Volume, by material and method

antiperovskite Ca3BiN (Pm-3m): measured: 23.36 Å³/atom (diffraction) | calculated: r²SCANh 23.3 Å³/atom; vdW-DF-cx 22.94 Å³/atom; r2SCAN 23.32 Å³/atom; AFQMC on the volume (with the RPA's size correction) 23.31 Å³/atom; PBE 23.77 Å³/atom; PBE+D3 22.93 Å³/atom; PBEsol 22.81 Å³/atom; HSE06 23.35 Å³/atom
CaGa2S4 (P21/c): measured: 22.55 Å³/atom (270 K, diffraction) | calculated: r2SCAN 22.77 Å³/atom; HSE06 22.99 Å³/atom
K2Zn5As4 (Cmcm): measured: 21.57 Å³/atom (173 K, diffraction) | calculated: r²SCAN+rVV10 21.11 Å³/atom; r2SCAN 21.47 Å³/atom
hexagonal GdH3 (P-3c1): measured: 10.13 Å³/atom (diffraction) | calculated: r2SCAN 9.99 Å³/atom
YCd3 (Fm-3m): measured: 25.45 Å³/atom (diffraction) | calculated: r2SCAN 22.66 Å³/atom; PBE 23.28 Å³/atom; HISS 22.89 Å³/atom; WC 21.79 Å³/atom; HSE06 23.02 Å³/atom; LDA 20.87 Å³/atom; r²SCAN+rVV10 22.3 Å³/atom; PBEsol 21.87 Å³/atom
Ni5(TeO3)4Cl2 (C2/c): measured: 14.85 Å³/atom (diffraction) | calculated: r²SCAN+U+rVV10 14.59 Å³/atom
C5H8Cl3MnNO (P21/c): measured: 12.60 Å³/atom (153 K, diffraction) | calculated: r²SCAN+rVV10 12.06 Å³/atom
Tl2C2O4 (P21/c): measured: 15.88 Å³/atom (296 K, diffraction) | calculated: r2SCAN 16.11 Å³/atom; r²SCAN+rVV10 15.25 Å³/atom